Measurements on unstrained SiO2 (P3221) find a volume of 12.58 Å³/atom (298 K, diffraction). Calculations on SiO2 in I4_1/amd (-0.8% uniaxial strain along [100]) with BKS (force field) yield a cell volume per atom of 8 A^3/atom.
With r2SCAN, we obtain for Pd in Fm-3m (-2% biaxial strain in the (110) plane) a density of electronic states g(E) within roughly 0.2 eV on either side of the Fermi level of 1.968 states/eV per atom, an average Fermi velocity of 3.058 10⁵ m/s, a ΔE vs. the undeformed cell of 7.482 meV per atom and an average in-plane normal stress (+ tensile, − compressive) of -4.059 GPa.
With PBE, we obtain for WSiC2 in Cm (-2.4% biaxial strain in the (001) plane, other dimensions held) a density of electronic states g(E) within roughly 0.4 eV on either side of the Fermi level of 0.323 states/eV per atom.
With PET-MAD-S 1.6+D3(BJ) (machine-learned potential), we obtain for Sr2ZnTeO6 in C2/m a cell volume per atom of 12 A^3/atom.
Calculations on HfZrC2 in Cm with PBE yield a density of electronic states g(E) within roughly 0.4 eV on either side of the Fermi level of 0.151 states/eV per atom.
Calculations on AlBN2 in Cmm2 with vdW-DF yield a calculated smallest direct gap of 2.693 eV.
Calculations on ScCuZn in Cmcm with AM05 yield a density of electronic states g(E) within roughly 0.2 eV on either side of the Fermi level of 0.561 states/eV per atom.
Calculations on SnSiO4 in C2 (-2% biaxial strain in the (001) plane) with MACE-MPA-0 (machine-learned potential) yield a cell volume per atom of 18 A^3/atom.